{"formula": "In2Ga2PSbAs2", "sg": "C2", "case": "at 2 GPa", "xc": "HSEsol", "calculated minimum direct band gap [eV]": 0.709}
{"formula": "CaV2B2O7", "sg": "R-3c", "xc": "PBE+U", "maximum local spin moment [Bohr magnetons]": 1.870}
{"formula": "tetragonal indium monotelluride", "xc": "LDA", "remark": "without LO-TO splitting", "maximum zone-center phonon frequency (no LO-TO splitting) [1/cm]": 187}
{"formula": "CsKTeCl6", "sg": "F-43m", "xc": "PBE", "formation energy [eV per atom]": -1.3}
{"formula": "Cu2GaAlO4", "sg": "P-3m1", "observed": "CuAl0.5Ga0.5O2 (alloy, R-3m): band gap 2.84 eV (optical absorption)", "xc": "HSE06", "calculated band gap [eV]": 2.9}
{"formula": "Sr2RuNbO6", "sg": "P4/mmm", "case": "-1.5% biaxial strain in the (001) plane", "xc": "MACE-MPA-0 (machine-learned potential)", "strain-induced change in total energy [meV per atom]": 5.416, "average in-plane stress (tensile positive) [GPa]": -4.472}
{"formula": "ScInN2", "sg": "P4/mmm", "xc": "LDA", "formation energy [eV per atom]": -1.1}
{"formula": "Cs2PtBr6 (cesium hexabromoplatinate)", "sg": "Fm-3m", "observed": "optical gap 1.88 eV (powder)", "xc": "GW (G0W0@PBEsol)", "calculated minimum direct band gap [eV]": 3.489}
{"formula": "In4Se3 (tetraindium triselenide)", "sg": "Pnnm", "xc": "PBEsol", "V/N [Å³/atom]": 27}
{"formula": "HfZrTi2Ir4Si4", "sg": "Pm", "xc": "r2SCAN+SOC", "calculated band gap [eV]": 0.0}
{"formula": "Ca2Mg2OF6", "sg": "Pmmn", "case": "+1% biaxial strain in the (001) plane", "xc": "HSE06@PBE", "calculated band gap [eV]": 6.4}
{"formula": "VHfTaS6", "sg": "P3m1", "xc": "r2SCAN", "density of states within about 0.2 eV of the Fermi energy [states/eV per atom]": 0.323, "spin polarisation in the vicinity of the Fermi level [%]": 49.64, "maximum local spin moment [Bohr magnetons]": 1.294}
{"formula": "Mg3ZnO4", "sg": "Pm-3m", "case": "-3% uniaxial strain along [111]", "xc": "rigid-ion Morse (force field)", "strain-induced change in total energy [meV per atom]": 7.090, "uniaxial stress (tension positive) [GPa]": -7.888}
{"formula": "WSiC2", "sg": "P3m1", "xc": "PBEsol", "unit cell dimension a [Å]": 3.091, "cell parameter along the c axis [Å]": 22.16, "D_calc [g/cm^3]": 8.546, "avg. NN distance r_NN [Å]": 1.931}
{"formula": "C15 CaPt2", "sg": "Fd-3m", "xc": "r2SCAN", "density of states within about 0.2 eV of the Fermi energy [states/eV per atom]": 0.653, "G_H [GPa]": 63.38, "isotropic Young's modulus in the Voigt–Reuss–Hill (VRH) scheme [GPa]": 166.4, "C11 [GPa]": 214.8, "C12 [GPa]": 115.1, "C44 [GPa]": 74.46}
{"formula": "CuS (copper(II) sulfide)", "sg": "Fm-3m", "observed": "CuS (P63/mmc): volume 16.96 Å³/atom (295 K, diffraction)", "xc": "PBEsol", "V/N [Å³/atom]": 14}
{"formula": "LaHg2", "sg": "P6/mmm", "xc": "PBE", "remark": "without LO-TO splitting", "maximum zone-center phonon frequency (no LO-TO splitting) [1/cm]": 109}
{"formula": "Fe6PtNi", "sg": "P4/mmm", "xc": "WC", "magnetic moment [Bohr magnetons per atom]": 2.1}
{"formula": "fluorite-type cobalt disilicide", "case": "-2% biaxial strain in the (001) plane", "xc": "LDA", "density of states within about 0.2 eV of the Fermi energy [states/eV per atom]": 0.343, "average Fermi velocity [10⁵ m/s]": 7.405}
{"formula": "VSn2PtS8", "case": "free-standing 2D crystal", "xc": "HSE06", "maximum local spin moment [Bohr magnetons]": 1.060}
{"formula": "Sr2ZrRuO6", "sg": "I4/m", "case": "-2% uniaxial strain along [001]", "xc": "PBE", "unit cell dimension a [Å]": 5.736, "cell parameter along the c axis [Å]": 8.003, "D_calc [g/cm^3]": 5.846, "avg. NN distance r_NN [Å]": 2.124, "minimum distance from Sr to its nearest neighbors [Å]": 2.650, "longest Sr bond length in the first coordination shell [Å]": 3.063}
{"formula": "anatase (titanium dioxide)", "case": "+4.5% shear strain between [100] and [001]", "xc": "rigid-ion Morse (force field)", "wavenumber of the lowest-lying optical phonon at the Brillouin zone centre (negative if imaginary) [1/cm]": 256.9}
{"formula": "SnSi6Ge7", "sg": "R3m", "case": "+2% uniaxial strain along [0001]", "xc": "GFN1-xTB (tight binding)", "strain-induced change in total energy [meV per atom]": 3.278, "uniaxial stress (tension positive) [GPa]": 2.183}
{"formula": "Mn2FeCo", "sg": "P4/mmm", "case": "+1% uniaxial strain along [001]", "xc": "SCAN", "magnetic moment [Bohr magnetons per atom]": 1.8}